Simulation summary

| Crystal | Symmetry | System | Theory | Remark | Result | observed |
|---|---|---|---|---|---|---|
| t-selenium | - | -2.25% uniaxial strain along [11-20] | rVV10 | - | calculated minimum direct energy gap 0.540 eV | unstrained Se (P3221): smallest direct gap = 1.95 eV (at an unstated temperature) |
| rhombohedral lanthanum aluminate | - | +1% biaxial strain in the (11-20) plane | DFT (PBEsol) | - | harmonic mean of the directional hole effective masses 1.380 m_e; total energy per atom referenced to zero strain 2.167 meV/atom; mean in-plane stress σ_∥ (positive = tensile) 3.591 GPa | - |
| aluminum tantalate (AlTaO4) | #12 | -0.75% biaxial strain in the (001) plane | DFT (PBE) | - | distance from O to its farthest first-shell neighbor 2.172 angstrom; perpendicular strain ε_⊥ along the (001) normal 0.459 % | - |
| In2GaAlS6 | #187 | - | DFT (PBE) | - | volume per atom 21.6 Å^3/atom | - |
| Nb2Mo3Co3 | #38 | - | WC | - | mean density of states in a window of roughly ±0.2 eV centred on E_F 1.275 states/eV per atom | - |
| zinc-blende barium sulfide | - | - | DFT (PBEsol) | without LO-TO splitting | highest Γ-point phonon frequency 194 cm^-1 | BaS (Fm-3m): highest zone-centre phonon = 150 cm⁻¹ (infrared reflection TO mode) |
| Ge2SbBiS5 | P3m1 | - | rev-vdW-DF2 | doubtful | harmonic mean of the directional hole effective masses 0.385 m_e | - |
| MgSnN2 | P3m1 | at 4 GPa | DFT (PBE) | - | calculated band-gap energy 0.00 eV | MgSnN2 (alloy, Fm-3m) at ambient pressure: band gap = 2.3 eV |
| rock-salt TiN | Fm-3m | +2% uniaxial strain along [001] | DFT-LDA | - | calculated band-gap energy 0.00 eV | unstrained TiN (rock-salt (B1), Fm-3m): band gap = 0 eV (a metal, no gap) |
| B4 magnesium oxide | - | - | rVV10 | - | calculated minimum direct energy gap 3.347 eV | MgO (rock salt, Fm-3m): band gap = 7.83 eV |
| potassium metaantimonate (KSbO3) | #148 | +4.5% shear strain between [0001] and [11-20] | DFT (PBE) | doubtful | harmonic mean of the directional hole effective masses 3.992 m_e | - |
| ScCuSTe | #25 | -3% uniaxial strain along [001] | r2SCAN meta-GGA | - | volume per atom 21.4 Å^3/atom | - |
| HfZrSe2Te2 | - | 2D slab, +6% uniaxial strain along a shortest lattice vector, other dimensions held | DFT (PBEsol) | - | EA 5.04 eV | - |
| cesium hafnium iodide (Cs2HfI6) | #225 | - | DFT (PBEsol) | doubtful | electron effective mass 0.94 m_e | - |
| hexagonal delafossite copper scandium oxide | - | - | DFT (PBEsol) | - | volume per atom 12.6 Å^3/atom | volume = 12.79 Å³/atom (300 K, diffraction) |
| Sr2ZrNbO6 | #123 | - | PET-OMat-S (machine-learned potential) | - | frequency of the lowest Γ-point optical mode (negative values denote imaginary frequencies) -125.1 cm^-1 | - |
| α-cesium lead iodide | - | at 1 GPa | PET-OMAD-S+D3(BJ) (machine-learned potential) | without LO-TO splitting | highest Γ-point phonon frequency 118 cm^-1 | - |
| ordered Hg0.5Zn0.5Se | #156 | - | optB88-vdW | doubtful: it includes the strain energy of another functional's geometry | ΔH_f -0.39 eV atom⁻¹ | - |
| Mn2NiSi | #119 | - | DFT (PBEsol) | doubtful | cell parameter a 3.567 angstrom; c lattice constant 6.795 angstrom; D_calc 7.556 g/cc; average distance from each atom to its closest neighbor 2.463 angstrom | - |
| InGaAl2O6 | R3 | +0.5% biaxial strain in the (0001) plane | DFT (PBE) | - | cell parameter a 5.095 angstrom; c lattice constant 13.45 angstrom; D_calc 5.512 g/cc; average distance from each atom to its closest neighbor 1.932 angstrom; minimum first-shell coordination distance d_min of Al 1.893 angstrom; distance from Al to its farthest first-shell neighbor 2.017 angstrom | - |
| CoVO3F2 | #63 | - | PBE+U | - | cell parameter a 3.172 angstrom; lattice parameter b 10.21 angstrom; c lattice constant 11.27 angstrom | - |
| ordered In0.5Ga0.5Se | #160 | - | PBE+D3(BJ) | - | harmonic mean of the directional hole effective masses 0.120 m_e; isotropic shear modulus μ (Hill approximation) 17.27 GPa; aggregate Young's modulus Y (VRH) 43.15 GPa; elastic stiffness coefficient c11 74.95 GPa; elastic stiffness coefficient c12 21.68 GPa | - |
| lanthanum ferrite (LaFeO3) | #167 | started as R-3c | DFT (PBEsol) | - | mean density of states in a window of roughly ±0.2 eV centred on E_F 0.490 states/eV per atom; spin polarization near the Fermi level -64.12 %; largest atomic spin magnetic moment 2.532 μB | LaFeO3 (Pnma): ordered moment = 4.4 μB (for Fe, 110 K, neutron powder diffraction) |
| ZnWO4 | P2/c | -1.5% uniaxial strain along [100] | HSE06@PBE | - | calculated minimum direct energy gap 4.741 eV | - |